DFT results

1. haradaite (SrVSi2O7), S_O (site 4 of 4), 1-in-28 replacement: DFT-r2SCAN lattice constant a 5.374 Å, lattice constant b 14.93 Å, lattice constant c 7.073 Å, mean distance from the doped site to its nearest neighbour 2.069 Å, change in volume per atom 4.067 %
2. CaLa2InO (P4/mmm): DFT-r2SCAN lattice constant a 5.088 Å, lattice constant c 4.893 Å
3. Hf2MoPd (Fm-3m): DFT-r2SCAN lattice constant a 6.584 Å, density 13.02 g/cm³, mean distance to the nearest neighbour 2.851 Å, shortest distance between two atoms 2.851 Å
4. Y2Ir3Rh (R-3m): DFT-r2SCAN lattice constant a 5.331 Å, lattice constant c 13.04 Å
5. In7GaSe6S2 (P3m1): r²SCAN+D3(BJ) lattice constant a 3.948 Å, lattice constant c 33.42 Å
6. ZrMoTe4 (Cm): r²SCAN+rVV10 lattice constant a 14.00 Å, lattice constant b 3.716 Å, lattice constant c 6.475 Å, density 6.976 g/cm³, mean distance to the nearest neighbour 2.776 Å, β of the conventional cell 99.69 °
7. fluorite-type NpH2: DFT-PBEsol (remark: not the ground state) lattice constant a 5.147 Å [observed: a = 5.343 Å (fluorite)]
8. SrCo3Ge2 (P6/mmm): DFT-r2SCAN lattice constant a 5.478 Å, lattice constant c 3.523 Å
9. RuAl2 (I4/mmm), Pd_Al, x_Pd = 5.56%: DFT-r2SCAN lattice constant a 3.085 Å, lattice constant c 8.718 Å, mean distance from the doped site to its 14 nearest neighbours 2.825 Å, change in volume per atom 0.879 %
10. BaSi2 (Pnma), Br_Si (site 1 of 3), 1-in-16 replacement: DFT-PBEsol lattice constant a 8.702 Å, lattice constant b 6.670 Å, lattice constant c 11.56 Å, mean distance from the doped site to its 3 nearest neighbours 3.174 Å, change in volume per atom 0.808 %
11. ReSi11N16 (P1): DFT-HSE06 lattice constant a 5.697 Å, lattice constant b 7.782 Å, lattice constant c 7.785 Å
12. Ag2CdSnS2Se2 (Fmm2), O substituting for S, 1 in 8: DFT-r2SCAN lattice constant a 8.103 Å, lattice constant b 8.377 Å, lattice constant c 12.05 Å, mean distance from the doped site to its 4 nearest neighbours 2.249 Å, change in volume per atom -2.576 %
13. hexagonal MnCoGe (P63/mmc): DFT-r2SCAN lattice constant a 4.068 Å, lattice constant c 5.323 Å [observed: a = 4.067, c = 5.284 Å (neutron diffraction)]
14. NaRuBi2O6 (R3): DFT-r2SCAN lattice constant a 5.675 Å, lattice constant c 14.54 Å
15. WZ InP, Nb_In, 1-in-18 replacement: DFT-HSE06 lattice constant a 4.164 Å, lattice constant c 6.822 Å, mean distance from the doped site to its 4 nearest neighbours 2.487 Å, change in volume per atom -0.293 %
16. SrNiSiN (P4/nmm), C_N, 1-in-8 replacement: DFT-r2SCAN lattice constant a 3.783 Å, lattice constant c 8.749 Å, mean distance from the doped site to its nearest neighbour 1.741 Å, change in volume per atom 1.070 %